formula, symmetry, theory, cell volume per atom [Å^3/atom], experiment
C3Re2Y2, "C2/m, #12", DFT (r2SCAN), 14, -
LaThB2N2, P21/m, DFT (r2SCAN), 14, -
GaHgMg2, "Fm-3m, #225", DFT (r2SCAN), 20, -
NaBiF4, R-3m, DFT (PBE), 16, -
AgPbYb, "P-62m, #189", DFT (r2SCAN), 25, -
Cs3LuSc2O6, Pna21, DFT (r2SCAN), 22, -
AcNaSb2Te, "P4/nmm, #129", r2SCAN+rVV10, 30, -
ordered SnTe0.5S0.5, "Pmn2_1, #31", DFT (PBE), 30, -
NdPt3BeB, P-6m2, r2SCAN+rVV10, 15, -
AsO4Tl3, "Imm2, #44", hybrid DFT (HSE06), 21, -
BaPdSb, "P-6m2, #187", DFT (r2SCAN), 30, -
HN2Ti3, "C2/m, #12", DFT (r2SCAN), 9, -
ThIrSn, P4/nmm, DFT (r2SCAN), 24, -
NaS2Sb, "Cc, #9", DFT (r2SCAN), 25, NaS2Sb (P-1): volume 23.95 Å³/atom (diffraction)
O6Te2TlY, "P2_1/c, #14", DFT (r2SCAN), 18, -
Na2Ca3CuSb3, Amm2, hybrid DFT (HSE06), 27, -